DFT results

[DFT-PBEsol] Li₂TaNbO₆ (space group R3): theoretical density = 6.062 g/cc, mean nearest-neighbour distance = 1.932 angstrom, average distance between Nb and its 6 nearest neighbours = 1.991 angstrom, average distance between Ta and its 6 nearest neighbours = 1.994 angstrom
[DFT-r2SCAN] Pb₂STe (space group Cm): theoretical density = 7.735 g/cc, mean nearest-neighbour distance = 2.982 angstrom, unit cell dimension a = 22.94 angstrom, lattice parameter b = 4.423 angstrom, cell length c = 7.725 angstrom, β angle of the conventional unit cell = 109.4 degrees
[DFT-PBEsol] Sr₂TeSe (space group P4/mmm): theoretical density = 4.780 g/cc, mean nearest-neighbour distance = 3.212 angstrom, average distance between Te and its 6 nearest neighbours = 3.213 angstrom, average distance between Se and its 6 nearest neighbours = 3.213 angstrom
[DFT-PBE] Cu₂Se₃S (space group Pm): theoretical density = 5.703 g/cc, mean nearest-neighbour distance = 2.357 angstrom, unit cell dimension a = 4.972 angstrom, lattice parameter b = 3.757 angstrom, cell length c = 6.174 angstrom, β angle of the conventional unit cell = 90.07 degrees
[DFT-PBEsol] Na₃AsS₄ (space group P4̄2₁c): theoretical density = 2.637 g/cc, mean nearest-neighbour distance = 2.437 angstrom, unit cell dimension a = 6.968 angstrom, cell length c = 7.059 angstrom, average distance between As and its 4 nearest neighbours = 2.189 angstrom [experiment: a = 7.041, c = 7.142 Å (298 K, powder XRD)]
[DFT-PBE] Cr₂Te₃ (space group R3̄): theoretical density = 6.387 g/cc, mean nearest-neighbour distance = 2.730 angstrom, unit cell dimension a = 6.888 angstrom, cell length c = 18.48 angstrom, average distance between Cr and its 6 nearest neighbours = 2.750 angstrom [experiment: Cr2Te3 (P-31c): density = 7 g/cm³]
[DFT-PBE] FePbGeTaO₆ (space group F4̄3m): theoretical density = 8.316 g/cc, mean nearest-neighbour distance = 2.120 angstrom, unit cell dimension a = 7.880 angstrom, average distance between Pb and its 12 nearest neighbours = 2.786 angstrom, average distance between Ge and its 12 nearest neighbours = 2.786 angstrom
[DFT-PBE] Y4Sc2AlInN8 (space group Pm): theoretical density = 5.606 g/cc, mean nearest-neighbour distance = 2.289 angstrom, unit cell dimension a = 5.779 angstrom, lattice parameter b = 3.344 angstrom, cell length c = 10.90 angstrom, β angle of the conventional unit cell = 100.5 degrees
[DFT-PBEsol] Li₃Ga₂AlS₅O (space group Cm): theoretical density = 3.354 g/cc, mean nearest-neighbour distance = 2.292 angstrom, unit cell dimension a = 5.896 angstrom, lattice parameter b = 10.27 angstrom, cell length c = 6.285 angstrom, β angle of the conventional unit cell = 108.9 degrees
[DFT-PBEsol] AgBa₃N (space group P6₃/mmc): theoretical density = 5.460 g/cc, mean nearest-neighbour distance = 2.866 angstrom, unit cell dimension a = 7.589 angstrom, cell length c = 6.510 angstrom, average distance between Ag and its 12 nearest neighbours = 3.894 angstrom
[DFT-PBEsol] ZrTaWMoAl₁₂ (space group Pmm2): theoretical density = 5.832 g/cc, mean nearest-neighbour distance = 2.698 angstrom, unit cell dimension a = 3.825 angstrom, lattice parameter b = 8.477 angstrom, cell length c = 7.689 angstrom, average distance between Ta and its 12 nearest neighbours = 2.811 angstrom
[DFT-PBE] Ge₄SnSiN₈ (space group I4̄): theoretical density = 5.431 g/cc, mean nearest-neighbour distance = 1.838 angstrom, unit cell dimension a = 6.943 angstrom, cell length c = 6.969 angstrom, average distance between Si and its 4 nearest neighbours = 1.800 angstrom, average distance between Sn and its 4 nearest neighbours = 2.000 angstrom
[DFT-r2SCAN] Cd₆Zn₃HgSe₂Te₈ (space group C2): theoretical density = 5.860 g/cc, mean nearest-neighbour distance = 2.692 angstrom, unit cell dimension a = 6.341 angstrom, lattice parameter b = 31.73 angstrom, cell length c = 6.337 angstrom, β angle of the conventional unit cell = 90.00 degrees
[DFT-PBEsol] Ti₃GeO₈ (space group P2): theoretical density = 4.793 g/cc, mean nearest-neighbour distance = 1.881 angstrom, unit cell dimension a = 4.503 angstrom, lattice parameter b = 5.446 angstrom, cell length c = 4.863 angstrom, β angle of the conventional unit cell = 90.38 degrees
[DFT-r2SCAN] V₃BiSb (space group R3̄m): theoretical density = 8.791 g/cc, mean nearest-neighbour distance = 2.681 angstrom, unit cell dimension a = 5.615 angstrom, cell length c = 20.07 angstrom, average distance between Sb and its 6 nearest neighbours = 2.770 angstrom, average distance between Bi and its 6 nearest neighbours = 2.817 angstrom
[DFT-PBE] La₂AlLuO₆ (space group Pm): theoretical density = 6.287 g/cc, mean nearest-neighbour distance = 2.026 angstrom, average distance between Al and its 4 nearest neighbours = 1.860 angstrom
[DFT-PBEsol] HfRhSi (space group P6̄2m): theoretical density = 11.13 g/cc, mean nearest-neighbour distance = 2.556 angstrom, unit cell dimension a = 6.428 angstrom, cell length c = 3.870 angstrom, average distance between Si and its 9 nearest neighbours = 2.619 angstrom
[DFT-PBEsol] Ba₅CdO₆ (space group Pmmm): theoretical density = 6.416 g/cc, mean nearest-neighbour distance = 2.616 angstrom, unit cell dimension a = 3.773 angstrom, lattice parameter b = 5.410 angstrom, cell length c = 11.35 angstrom, average distance between Ba and its 6 nearest neighbours = 2.709 angstrom
[DFT-PBE] KAgIn₂Se₄ (space group I4̄): theoretical density = 4.468 g/cc, mean nearest-neighbour distance = 2.708 angstrom, unit cell dimension a = 6.814 angstrom, cell length c = 11.09 angstrom, average distance between Ag and its 4 nearest neighbours = 2.760 angstrom, average distance between K and its 4 nearest neighbours = 3.145 angstrom
[DFT-PBEsol] SnPb₂HgSeTe₃ (space group Pm): theoretical density = 8.023 g/cc, mean nearest-neighbour distance = 2.882 angstrom, unit cell dimension a = 7.504 angstrom, lattice parameter b = 4.499 angstrom, cell length c = 7.608 angstrom, β angle of the conventional unit cell = 105.6 degrees
[DFT-PBE] CdHgIr₂O₆ (space group Amm2): theoretical density = 10.72 g/cc, mean nearest-neighbour distance = 2.096 angstrom, unit cell dimension a = 7.345 angstrom, lattice parameter b = 3.157 angstrom, cell length c = 10.60 angstrom, average distance between Cd and its 8 nearest neighbours = 2.506 angstrom
[DFT-r2SCAN] Mo₃Co₃Sn₂Si₂ (space group Pm): theoretical density = 8.276 g/cc, mean nearest-neighbour distance = 2.369 angstrom, unit cell dimension a = 6.264 angstrom, lattice parameter b = 3.591 angstrom, cell length c = 6.764 angstrom, β angle of the conventional unit cell = 90.31 degrees
[DFT-PBE] Ti₄Ni₄Si₃Ge (space group Pm): theoretical density = 6.008 g/cc, mean nearest-neighbour distance = 2.412 angstrom, unit cell dimension a = 6.189 angstrom, lattice parameter b = 3.685 angstrom, cell length c = 7.068 angstrom, β angle of the conventional unit cell = 90.28 degrees
[DFT-PBEsol] InGa₂Al₂N₅ (space group Cm): theoretical density = 5.363 g/cc, mean nearest-neighbour distance = 1.927 angstrom, unit cell dimension a = 10.66 angstrom, lattice parameter b = 3.206 angstrom, cell length c = 7.884 angstrom, β angle of the conventional unit cell = 119.6 degrees